- CsHg2GaS4 (I-42m): r2SCAN+rVV10 average volume per atom 25.6 Å³/atom
- V2MoO6 (C2/m): r2SCAN+U ΔHf -2.31 eV atom⁻¹
- rocksalt SiC, no spin: DFT-r2SCAN average volume per atom 8.2 Å³/atom; vs experiment: SiC (R3m): volume = 10.36 Å³/atom (diffraction)
- Mg3MnO4 (I4/mmm): r2SCAN+U average volume per atom 9.8 Å³/atom
- MnO (P42/mnm): r2SCAN+U maximum atomic magnetic moment μ_max 3.99 μ_B, magnetisation μ0M 0.00 T, magnetic energy difference ΔE = E_other − EFM (lowest-energy other order) -124 meV per magnetic atom; vs experiment: MnO (phase not stated): ordered moment = 4.58 μB (for Mn, type-II antiferromagnetic phase)
- Ba2AcTaO6 (C2/m): DFT-HSE06 computed band gap 5.11 eV
- Cr3O7 (Immm): r2SCAN+U ΔHf -1.74 eV atom⁻¹
- Ba3Zr3O6N2 (C2/m): DFT-r2SCAN ρ_calc 6.14 g/cm^3, decomposition energy (negative if stable) 19 meV per atom, E_coh 6.55 eV atom⁻¹
- Sr6MgPdHg2 (Immm): DFT-r2SCAN ΔHf -0.35 eV atom⁻¹
- Na2V2B2O9 (R-3): DFT-r2SCAN ΔHf -2.35 eV atom⁻¹
- Si4HBr (P2/m): optB86b-vdW computed minimum vertical gap of the isolated monolayer minus its band gap 0.00 eV, depth of the highest occupied state below the vacuum level in an isolated layer 5.56 eV, vacuum level difference across the freestanding monolayer 0.00 eV, computed ΔEg (free-standing 1L − bulk) 0.03 eV, net magnetic moment per unit area of a freestanding monolayer 0 μB per nm²
- CuCoP2O7 (P1): r2SCAN+U maximum atomic magnetic moment μ_max 2.57 μ_B, magnetisation μ0M 0.00 T, magnetic energy difference ΔE = E_other − EFM (lowest-energy other order) -13 meV per magnetic atom